formula, symmetry, theory, remark, result, lab value
SrCu(CO₃)₂, P1̄, r2SCAN + spin-orbit coupling, -, μ_orb of Cu (spins ∥ [1 −0.32 −0.41]) 0.028 μ_B; μ_orb of Cu (spins ∥ [0.68 0.17 1]) 0.029 μ_B, -
KBaHg4, Imm2, r²SCAN, -, ρλ figure of merit along the worst transport axis 24.3 ×10⁻¹⁶ Ω m², -
Mg₂Pd₂Al₃, C2/m, r²SCAN, -, closest Pd–Al contact distance 2.52 angstrom; closest Mg–Pd contact distance 2.67 angstrom, -
Ba2Rh2SnSi, P4mm, r2SCAN+rVV10, -, magnetic polarization J 0.052 T; spin polarization at the Fermi level -39 %, -
Na₄YSc₃Se₈, R3̄m, r²SCAN, -, average electron effective mass 0.82 mₑ, -
RbPt(PO4)2, P-3, r²SCAN, -, on-site magnetic moment m_Pt 0.23 μ_B, -
SrCuIn₂, Cmcm, r²SCAN, -, formation energy per atom -0.39 eV/atom, -
KLiTl2Cl8, I-4, r2SCAN+rVV10, -, formation energy per atom -1.33 eV/atom, -
Sr₂NiPt, R3m, r2SCAN+rVV10, -, Drude plasma frequency 2.68 eV; RMS Fermi velocity 4.94 ×10⁵ m/s; resistivity–mean free path product (ρλ) 37.3 ×10⁻¹⁶ Ω m²; plasma frequency along the direction where it is lowest 2.54 eV; maximum plasma energy ħω_p 2.74 eV; ρ0λ along the best axis 32.4 ×10⁻¹⁶ Ω m², -
Ga₂AlSn, R3̄m, r²SCAN, -, G 23.5 GPa; Young's modulus of elasticity 62.1 GPa; Poisson ratio 0.32; mass density 5.89 g/cc; bulk modulus 56.7 GPa; universal anisotropy 0.86, -
C₄H₇AgN₂O₃, C222₁, r2SCAN+rVV10, -, hole effective mass along a 1.2 mₑ; b-axis hole effective mass 12 mₑ, -
HfNbMoIr, F4̄3m, r²SCAN, -, elastic constant C11 426 GPa; elastic constant C12 130 GPa; elastic constant C44 87.0 GPa, -
Li₂CuPuCl₈, P1̄, r2SCAN+rVV10, -, magnitude of ms(Cu) with SOC 0.58 μ_B; magnitude of ms(Pu) with SOC 3.66 μ_B, -
TaNiRhIr, Pmmm, r²SCAN, -, 400–700 nm absorption cross section per volume of a sphere in water in the small-particle limit 6.6 μm²/μm³; 700–1350 nm absorption cross section per volume of a sphere in water in the small-particle limit 2.7 μm²/μm³, -
AgZn₂, Fd3̄m, r²SCAN, -, reflectance (λ = 450 nm) 69 %; reflectance (λ = 550 nm) 68 %; reflectance (λ = 633 nm) 67 %; reflectance (λ = 650 nm) 66 %, -
NiSnF₆·6H₂O, R3̄, HSE06, -, calculated band gap 5.35 eV, -
lithium iron arsenide (LiFeAs), P4/nmm, r²SCAN, -, bulk modulus B0 51 GPa, "bulk modulus 57.3 GPa (powder, X-ray diffraction in a helium-loaded diamond anvil cell)"
MgZnBi, C2/m, r2SCAN+rVV10, -, ρλ figure of merit along the worst transport axis 51.3 ×10⁻¹⁶ Ω m², -
KTlWS₄, P2₁/m, r2SCAN+rVV10 shifted to the HSE06 gap, -, refractive index extrapolated to infinite wavelength 2.40; ion-clamped dielectric constant 5.75; refractive index n (λ = 589 nm) 2.61; double refraction at long wavelengths 0.041; 589 nm birefringence 0.075; V-number 7.1, -
ZrSnGe₂O₇, C2, r²SCAN, -, closest Ge–O contact distance 1.75 angstrom; closest Zr–O contact distance 2.05 angstrom; closest Sn–O contact distance 2.23 angstrom, -
Lu₂CI₂, R3̄m, r2SCAN+rVV10 shifted to the HSE06 gap, -, ordinary index no at 589 nm (E ⊥ c) 3.10; refractive index at 589 nm for light polarized along c 2.95, -
Sc2Se2S, C2/m, r²SCAN, -, elastic constant C11 97.0 GPa; elastic constant C12 26.5 GPa; elastic constant C13 30.2 GPa; elastic constant C22 147 GPa; elastic constant C23 33.1 GPa; elastic constant C33 89.9 GPa, -
BiVSbO6, C2/c, r2SCAN+U, -, elastic constant C46 25.1 GPa, -
La2NiIr3, R-3m, r²SCAN, "metallic, and in good metals electrons carry most of the heat", B/G ratio 3.00; longitudinal elastic wave velocity (vl) 4.18 km s⁻¹; S-wave velocity VS 2.01 km s⁻¹; Debye velocity 2.26 km s⁻¹; TD 255 K; minimum lattice contribution to the thermal conductivity 0.66 W m⁻¹ K⁻¹, -
tin diselenide (SnSe₂), R3̄m, r2SCAN+rVV10, -, average atomic basin volume of tin from Bader analysis 16.6 Å³; average atomic basin volume of selenium from Bader analysis 31.9 Å³, -
BaMnSe₃, P2₁/m, r2SCAN+rVV10, -, V/N 25.8 Å3/atom, -
Ca4MgCu, F-43m, r²SCAN, -, elastic constant C11 42.0 GPa; elastic constant C12 18.7 GPa; elastic constant C44 11.5 GPa, -
Gd(SO₄)Cl, P2₁/c, r²SCAN, -, AFM–PM transition temperature TN 0.90 K; magnetic transition temperature (MFA) 1.4 K; TCW -0.70 K; width of the magnon spectrum 0.14 meV; spin-wave velocity vsw (maximum) 0.039 km s⁻¹; lowest magnon propagation speed 0.02 km s⁻¹, -
K₂BaS₁₂O₁₂, P2/c, r²SCAN, -, hole effective mass at 6 degrees from the crystallographic c direction 5.5 mₑ; hole effective mass at 6° from the a* axis 10 mₑ, -
Sr8Ag2N, C2/m, r2SCAN+rVV10, -, formation energy per atom -0.23 eV/atom, -
mawsonite (Cu₆Fe₂SnS₈), -, r²SCAN, -, occupation n_5p per Sn atom 2.0; occupation n_3p per S atom 4.8; band center ε_3p − E_VBM of occupied S states -4.37 eV, -
La₃ScSn₂, Immm, r²SCAN, -, magnetic polarization J 0.13 T; spin polarization at the Fermi level 37 %, -